Ba2PbZrO6 [P4/nbm] | DFT-HSE06 | computed lowest direct bandgap: 1.38 eV | computed energy gap including spin-orbit interaction: 1.36 eV
SbSCl [P4/nmm] | r²SCAN+D4 | cell volume per atom: 26.9 Å³/atom
NaMn2AuAs2 [I4mm] | r²SCAN+rVV10 | computed band gap E$_g$: 0.42 eV
HgTh2N2S2 [P42/nmc] | DFT-HSE06 | magnetic moment: 0.00 μB per atom
Rb2ZnO2 [I4/mmm] | r²SCAN+rVV10 | cell volume per atom: 22.4 Å³/atom; vs expt.: Rb2ZnO2 (P21/c): volume 21.15 Å³/atom (diffraction)
TiMnAl$_2$ [P4/mmm, #123] | DFT-r2SCAN | cell volume per atom: 14.9 Å³/atom
Li2HgGeSe4 [Pmn21] | at 0 K, r²SCAN | maximum r$_{ij}$^S: 5.67 pm/V | largest product of refractive index cubed and clamped Pockels coefficient: 85.2 pm/V | clamped (n³r/ε)_max with ε along the field: 7.85 pm/V
NaBi$_3$O$_4$Br$_2$ [Amm2, #38] | DFT-r2SCAN | heat of formation: -1.43 eV per atom
ReZn2KN4 [P3] | DFT-r2SCAN | computed band gap E$_g$: 1.98 eV
Sn$_2$SeI$_2$ [R-3m, #166] | DFT-HSE06 | computed lowest direct bandgap: 1.07 eV
HfRbSe2 [R-3m] | r²SCAN+rVV10, from the optical spectrum | intraband plasma frequency: 3.69 eV
CaZrO3 [R3c] | DFT-HSE06 | computed lowest direct bandgap: 6.18 eV
Ba2NiSi [Pbcm] | DFT-r2SCAN | cell volume per atom: 28.0 Å³/atom
CaPd2Sn [Fm-3m], wavelength: 633, thickness: 10 | PBEsol, from the optical spectrum | intraband plasma frequency: 6.33 eV
RbNaHfF6 [Pna21] | DFT-r2SCAN | magnetic moment: 0.00 μB per atom
Cd(OH)Br [P3m1] | r²SCAN+rVV10 | cell volume per atom: 16.0 Å³/atom